rock-salt NbC [Fm-3m], at 6 GPa by DFT (PBEsol) => lattice parameter a 4.423 angstrom, crystal density 8.053 g cm⁻³, mean distance to the closest neighbouring atom 2.212 angstrom, minimum first-shell distance around C 2.212 angstrom, longest C–X distance (X = first-shell neighbor) 2.212 angstrom, volumetric strain -1.789 %; vs measured: NbC (face centered cubic, Fm-3m) at ambient pressure: a = 4.47 Å; NbC (fcc, Fm-3m) at ambient pressure: density = 7.8 g/cm³ (pyrolytic deposit)
Ga2AlAs3 [P3m1] by DFT (PBEsol) => lattice parameter a 4.009 angstrom, unit-cell edge length c 9.813 angstrom, crystal density 4.756 g cm⁻³, mean distance to the closest neighbouring atom 2.452 angstrom
NaNCO [R3m], +1.2% biaxial strain in the (0001) plane by DFT (r2SCAN) => lattice parameter a 3.604 angstrom, unit-cell edge length c 14.99 angstrom, crystal density 1.921 g cm⁻³, mean distance to the closest neighbouring atom 1.506 angstrom, minimum first-shell distance around N 1.187 angstrom, longest N–X distance (X = first-shell neighbor) 1.187 angstrom; vs measured: unstrained NaNCO (F5_1 type, R3m): density = 1.937 g/cm³; unstrained NaNCO (R3m): a = 3.576, c = 15.1 Å
LiF [Fm-3m] by DFT (PBEsol) => lattice parameter a 3.998 angstrom, crystal density 2.695 g cm⁻³, mean distance to the closest neighbouring atom 1.999 angstrom, minimum first-shell distance around Li 1.999 angstrom, longest Li–X distance (X = first-shell neighbor) 1.999 angstrom; vs measured: a = 4.017 Å, density = 2.64 g/cm³ (single crystal, 295.4 K)
Sc2InN3 [I4/mmm], (001) in-plane biaxial strain of +1.5% by DFT (PBEsol) => lattice parameter a 3.250 angstrom, unit-cell edge length c 13.54 angstrom, crystal density 5.731 g cm⁻³, mean distance to the closest neighbouring atom 2.213 angstrom, minimum first-shell distance around N 2.178 angstrom, longest N–X distance (X = first-shell neighbor) 2.321 angstrom
Ti2Ag [I4/mmm], (001) in-plane biaxial strain of -1.5% by DFT (PBEsol) => lattice parameter a 2.856 angstrom, unit-cell edge length c 12.11 angstrom, crystal density 6.843 g cm⁻³, mean distance to the closest neighbouring atom 2.797 angstrom, minimum first-shell distance around Ti 2.768 angstrom, strain perpendicular to the (001) plane 2.252 %; vs measured: unstrained Ti2Ag (MoSi2 type (C11b), I4/mmm): a = 2.96, c = 11.85 Å (converted to the accepted unit cell)
LaPb3 [Pm-3m] by DFT (PBEsol) => lattice parameter a 4.879 angstrom, crystal density 10.87 g cm⁻³, mean distance to the closest neighbouring atom 3.450 angstrom, Pb–neighbour distance averaged over the 12 closest atoms 3.450 angstrom; vs measured: a = 4.903 Å
AgIn3 [P-3m1] by DFT (PBEsol) => lattice parameter a 3.266 angstrom, unit-cell edge length c 9.960 angstrom, crystal density 8.162 g cm⁻³, mean distance to the closest neighbouring atom 3.020 angstrom
rock-salt PbTe [Fm-3m] by DFT (PBEsol) => lattice parameter a 6.444 angstrom, crystal density 8.312 g cm⁻³, mean distance to the closest neighbouring atom 3.222 angstrom, Pb–neighbour distance averaged over the 6 closest atoms 3.222 angstrom; vs measured: a = 6.46 Å (cubic, 298 K), density = 8.16 g/cm³ (altaite, 293 K)
Pt2Si [I4/mmm], at 4 GPa by DFT (PBEsol) => lattice parameter a 3.913 angstrom, unit-cell edge length c 5.892 angstrom, crystal density 15.39 g cm⁻³, mean distance to the closest neighbouring atom 2.449 angstrom, minimum first-shell distance around Si 2.449 angstrom, longest Si–X distance (X = first-shell neighbor) 2.449 angstrom; vs measured: Pt2Si (I4/mmm) at ambient pressure: density = 16.268 g/cm³ (X-ray); Pt2Si (I4/mmm) at ambient pressure: a = 3.948, c = 5.963 Å (diffraction)
InGaAlN3 [P3m1], (0001) in-plane biaxial strain of -1.6% by DFT (PBEsol) => lattice parameter a 3.207 angstrom, unit-cell edge length c 8.125 angstrom, crystal density 5.818 g cm⁻³, mean distance to the closest neighbouring atom 1.933 angstrom, minimum first-shell distance around In 2.070 angstrom, longest In–X distance (X = first-shell neighbor) 2.166 angstrom
rock-salt scandium nitride [Fm-3m], pressure: 6 GPa by DFT (r2SCAN) => lattice parameter a 4.458 angstrom, crystal density 4.420 g cm⁻³, mean distance to the closest neighbouring atom 2.229 angstrom, minimum first-shell distance around N 2.229 angstrom, longest N–X distance (X = first-shell neighbor) 2.229 angstrom, volumetric strain -2.630 %; vs measured: ScN (Fm-3m) at ambient pressure: a = 4.44 Å (diffraction); ScN (cubic, Fm-3m) at ambient pressure: density = 4.21 g/cm³ (theoretical (fully dense) density)
BeZnSeTe [P3m1], (0001) in-plane biaxial strain of +1.5% by DFT (PBEsol) => lattice parameter a 4.025 angstrom, unit-cell edge length c 6.484 angstrom, crystal density 5.128 g cm⁻³, mean distance to the closest neighbouring atom 2.346 angstrom, minimum first-shell distance around Be 2.228 angstrom, longest Be–X distance (X = first-shell neighbor) 2.461 angstrom
rhombohedral LaAlO3 [R-3c], at 4.5 GPa by DFT (PBEsol) => lattice parameter a 5.313 angstrom, unit-cell edge length c 12.96 angstrom, crystal density 6.729 g cm⁻³, mean distance to the closest neighbouring atom 2.003 angstrom, minimum first-shell distance around La 2.482 angstrom, longest La–X distance (X = first-shell neighbor) 2.831 angstrom; vs measured: LaAlO3 (pseudocubic perovskite, R-3c) at ambient pressure: density = 6.51 g/cm³ (single crystal, 298 K); LaAlO3 (pseudocubic, R-3c) at ambient pressure: a = 3.792 Å (298 K, pseudocubic cell)
CuAu-ordered GaAlAs2, under uniaxial strain of -2.4% in the [001] direction by DFT (PBEsol) => lattice parameter a 4.042 angstrom, unit-cell edge length c 5.527 angstrom, crystal density 4.533 g cm⁻³, mean distance to the closest neighbouring atom 2.447 angstrom, minimum first-shell distance around As 2.446 angstrom, longest As–X distance (X = first-shell neighbor) 2.451 angstrom
InGaN2 [P-4m2], +2% biaxial strain in the (110) plane by DFT (PBEsol) => lattice parameter a 3.331 angstrom, unit-cell edge length c 4.882 angstrom, crystal density 6.524 g cm⁻³, mean distance to the closest neighbouring atom 2.026 angstrom, minimum first-shell distance around Ga 1.983 angstrom, longest Ga–X distance (X = first-shell neighbor) 1.983 angstrom
rutile tin dioxide [P4_2/mnm], (001) in-plane biaxial strain of -3% by DFT (PBEsol) => lattice parameter a 4.627 angstrom, unit-cell edge length c 3.291 angstrom, crystal density 7.103 g cm⁻³, mean distance to the closest neighbouring atom 2.010 angstrom, minimum first-shell distance around O 2.010 angstrom, longest O–X distance (X = first-shell neighbor) 2.073 angstrom; vs measured: unstrained SnO2 (cassiterite, P42/mnm): density = 6.9 g/cm³ (specific gravity); unstrained SnO2 (tetragonal, P42/mnm): a = 4.742, c = 3.189 Å (powder, XRD Rietveld refinement)
B2 ZrRu by DFT (PBEsol) => lattice parameter a 3.232 angstrom, crystal density 9.456 g cm⁻³, mean distance to the closest neighbouring atom 2.799 angstrom; vs measured: a = 3.25 Å (CsCl type)
rock-salt scandium arsenide by DFT (PBEsol) => lattice parameter a 5.417 angstrom, crystal density 5.010 g cm⁻³, mean distance to the closest neighbouring atom 2.708 angstrom, minimum first-shell distance around As 2.708 angstrom, longest As–X distance (X = first-shell neighbor) 2.708 angstrom; vs measured: a = 5.49 Å (rock-salt)
MoSi2-type OsAl2 by DFT (PBEsol) => lattice parameter a 3.157 angstrom, unit-cell edge length c 8.299 angstrom, crystal density 9.808 g cm⁻³, mean distance to the closest neighbouring atom 2.603 angstrom, Os–neighbour distance averaged over the 14 closest atoms 2.791 angstrom; vs measured: a = 3.162, c = 8.302 Å (MoSi2 type)
full-Heusler HfNi2Sn by DFT (r2SCAN) => lattice parameter a 6.222 angstrom, crystal density 11.43 g cm⁻³, mean distance to the closest neighbouring atom 2.694 angstrom; vs measured: a = 6.24 Å (diffraction), density = 11.35 g/cm³ (AlCu2Mn type, powder, X-ray density)
CsNaS [P4/nmm], pressure: 1 GPa by DFT (PBEsol) => lattice parameter a 4.680 angstrom, unit-cell edge length c 7.719 angstrom, crystal density 3.692 g cm⁻³, mean distance to the closest neighbouring atom 3.017 angstrom, minimum first-shell distance around Na 2.793 angstrom, longest Na–X distance (X = first-shell neighbor) 2.793 angstrom; vs measured: CsNaS (P4/nmm) at ambient pressure: a = 4.821, c = 7.856 Å (diffraction)
antifluorite magnesium plumbide by DFT (PBEsol) => lattice parameter a 6.827 angstrom, crystal density 5.339 g cm⁻³, mean distance to the closest neighbouring atom 2.956 angstrom; vs measured: a = 6.84 Å (fluorite type), density = 5.1 g/cm³ (antifluorite)
RuCoAl2 [P4/mmm] by DFT (PBEsol) => lattice parameter a 2.914 angstrom, unit-cell edge length c 5.793 angstrom, crystal density 7.225 g cm⁻³, mean distance to the closest neighbouring atom 2.505 angstrom
Nowotny–Juza lithium zinc arsenide, pressure: 8 GPa by DFT (PBEsol) => lattice parameter a 5.687 angstrom, crystal density 5.318 g cm⁻³, mean distance to the closest neighbouring atom 2.462 angstrom, minimum first-shell distance around Zn 2.462 angstrom, longest Zn–X distance (X = first-shell neighbor) 2.462 angstrom, volumetric strain -9.896 %; vs measured: LiZnAs (zincblende, F-43m) at ambient pressure: density = 4.58 g/cm³; LiZnAs (C1, F-43m) at ambient pressure: a = 5.94 Å
YScAlN3 [P3m1], -2% biaxial strain in the (0001) plane by DFT (PBEsol) => lattice parameter a 3.116 angstrom, unit-cell edge length c 7.771 angstrom, crystal density 5.155 g cm⁻³, mean distance to the closest neighbouring atom 2.185 angstrom, minimum first-shell distance around N 2.112 angstrom, longest N–X distance (X = first-shell neighbor) 2.324 angstrom
Zr2N2S [P-3m1], pressure: 4 GPa by DFT (PBEsol) => lattice parameter a 3.571 angstrom, unit-cell edge length c 6.310 angstrom, crystal density 5.778 g cm⁻³, mean distance to the closest neighbouring atom 2.242 angstrom, minimum first-shell distance around Zr 2.110 angstrom, longest Zr–X distance (X = first-shell neighbor) 2.161 angstrom; vs measured: Zr2N2S (P-3m1) at ambient pressure: a = 3.605, c = 6.412 Å (diffraction)
zinc-blende ZnSe [F-43m] by DFT (PBEsol) => lattice parameter a 5.638 angstrom, crystal density 5.350 g cm⁻³, mean distance to the closest neighbouring atom 2.441 angstrom, minimum first-shell distance around Se 2.441 angstrom, longest Se–X distance (X = first-shell neighbor) 2.441 angstrom; vs measured: a = 5.67 Å (cubic), density = 5.264 g/cm³ (cubic, single crystal, 300 K)
rock-salt calcium sulfide [Fm-3m], (111) in-plane biaxial strain of +1.6% by DFT (PBEsol) => lattice parameter a 5.679 angstrom, crystal density 2.617 g cm⁻³, mean distance to the closest neighbouring atom 2.840 angstrom, minimum first-shell distance around Ca 2.840 angstrom, longest Ca–X distance (X = first-shell neighbor) 2.840 angstrom, strain perpendicular to the (111) plane -1.192 %; vs measured: unstrained CaS (cubic, Fm-3m): a = 5.69 Å, density = 2.61 g/cm³ (theoretical density)
NbSiAs [P4/nmm], (001) in-plane biaxial strain of -2.4% by DFT (PBEsol) => lattice parameter a 3.392 angstrom, unit-cell edge length c 7.975 angstrom, crystal density 7.091 g cm⁻³, mean distance to the closest neighbouring atom 2.558 angstrom, minimum first-shell distance around Nb 2.638 angstrom, longest Nb–X distance (X = first-shell neighbor) 2.833 angstrom; vs measured: unstrained NbSiAs (P4/nmm): a = 3.491, c = 7.899 Å
A15 V3Ge by DFT (PBEsol) => lattice parameter a 4.703 angstrom, crystal density 7.199 g cm⁻³, mean distance to the closest neighbouring atom 2.421 angstrom; vs measured: a = 4.775 Å (diffraction)
AlB2-type YB2 [P6/mmm] by DFT (PBEsol) => lattice parameter a 3.275 angstrom, unit-cell edge length c 3.821 angstrom, crystal density 5.172 g cm⁻³, mean distance to the closest neighbouring atom 2.156 angstrom, minimum first-shell distance around B 1.891 angstrom, longest B–X distance (X = first-shell neighbor) 1.891 angstrom; vs measured: a = 3.29, c = 3.835 Å (AlB2 type), density = 5.05 g/cm³ (AlB2 type, calculated from the unit cell)